Calculated properties

MnRu2Al3 in P4/mmm by the RPA on formation and cohesion (on r²SCAN's orbitals) -> cohesive energy in the random-phase approximation 4.79 eV per atom
NiAs-type PdSb by the RPA on formation and cohesion (on r²SCAN's orbitals) -> cohesive energy in the random-phase approximation 3.61 eV per atom, RPA energy of formation ΔEf -0.458 eV per atom
Ag₂MgSnSe₄ in #111 by the RPA on formation and cohesion (on r²SCAN's orbitals) -> cohesive energy in the random-phase approximation 3.03 eV per atom
HfBe₅ in #191 by the RPA on formation and cohesion (on r²SCAN's orbitals) -> cohesive energy in the random-phase approximation 3.94 eV per atom, RPA energy of formation ΔEf -0.221 eV per atom
Sr3CaO4 in Pm-3m by the RPA on formation and cohesion (on r²SCAN's orbitals) -> cohesive energy in the random-phase approximation 5.05 eV per atom, RPA energy of formation ΔEf -3.06 eV per atom
6R-CaGe2 in R-3m by the RPA on formation and cohesion (on r²SCAN's orbitals) -> cohesive energy in the random-phase approximation 3.57 eV per atom, RPA energy of formation ΔEf -0.473 eV per atom
CaSbO₂I in #63 by the RPA on formation and cohesion (on r²SCAN's orbitals) -> cohesive energy in the random-phase approximation 4.12 eV per atom, RPA energy of formation ΔEf -2.05 eV per atom
ZrNi₂Al₅ in #139 by the RPA on formation and cohesion (on r²SCAN's orbitals) -> cohesive energy in the random-phase approximation 4.41 eV per atom
ZrTiB4 in P6/mmm by the RPA on formation and cohesion (on r²SCAN's orbitals) -> cohesive energy in the random-phase approximation 6.52 eV per atom
Li₃N in #191 by the RPA on formation and cohesion (on r²SCAN's orbitals) -> cohesive energy in the random-phase approximation 2.71 eV per atom, RPA energy of formation ΔEf -0.45 eV per atom [experiment: formation enthalpy -165 kJ/mol, or -0.427 eV/atom (298 K, Kubaschewski thermochemical tables)]
LiSi₂N₃ in #36 by the RPA on formation and cohesion (on r²SCAN's orbitals) -> cohesive energy in the random-phase approximation 5.37 eV per atom, RPA energy of formation ΔEf -1.25 eV per atom
Hf₂Be₃ in #63 by the RPA on formation and cohesion (on r²SCAN's orbitals) -> cohesive energy in the random-phase approximation 4.58 eV per atom, RPA energy of formation ΔEf -0.12 eV per atom
LiTcO₄ in #82 by the RPA on formation and cohesion (on r²SCAN's orbitals) -> cohesive energy in the random-phase approximation 4.62 eV per atom, RPA energy of formation ΔEf -1.589 eV per atom
CaNi₄In₆ in #187 by the RPA on formation and cohesion (on r²SCAN's orbitals) -> cohesive energy in the random-phase approximation 3.24 eV per atom
Ca₃Al₂Ge₂ in #71 by the RPA on formation and cohesion (on r²SCAN's orbitals) -> cohesive energy in the random-phase approximation 3.24 eV per atom, RPA energy of formation ΔEf -0.547 eV per atom
Ta₃Si₂ in #127 by the RPA on formation and cohesion (on r²SCAN's orbitals) -> cohesive energy in the random-phase approximation 7.17 eV per atom, RPA energy of formation ΔEf -0.545 eV per atom